* ZrSi$_{2}$O$_{6}$ (C2): r2SCAN calculated smallest direct gap 6.092 eV
* SrGeCO (P3m1): HSE06 calculated smallest direct gap 2.351 eV
* CdSc$_{2}$S$_{4}$ (I$\bar{4}$), lattice parameters set to CdAl$_{2}$S$_{4}$ values: HSE03 calculated smallest direct gap 3.393 eV; vs lab value: unstrained CdSc2S4 (spinel, Fd-3m): optical gap 2.3 eV (optical absorption)
* 2H-SiC, +1% (0001) biaxial strain, out-of-plane dimension fixed: GW (G0W0@LDA) calculated smallest direct gap 4.825 eV; vs lab value: unstrained SiC (cubic, F-43m): smallest direct gap 6.0 eV (300 K)
* tetragonal PbTiO$_{3}$, +1.6% (001) biaxial strain, out-of-plane dimension fixed: HSE03 calculated smallest direct gap 3.261 eV
* NaCl-type NaBr, +3% strain along the [001] axis, no transverse cell relaxation: PBEsol+D3(BJ) calculated smallest direct gap 4.131 eV; vs lab value: unstrained NaBr (Fm-3m): optical gap 6.7 eV (lowest absorption peak)
* Al4PAs2Sb (P3m1), on the lattice of Ga4PAs2Sb: PBEsol calculated smallest direct gap 0.474 eV
* 2H-WTe2 (P63/mmc), -0.75% biaxial strain in the (0001) plane: PBE calculated smallest direct gap 1.086 eV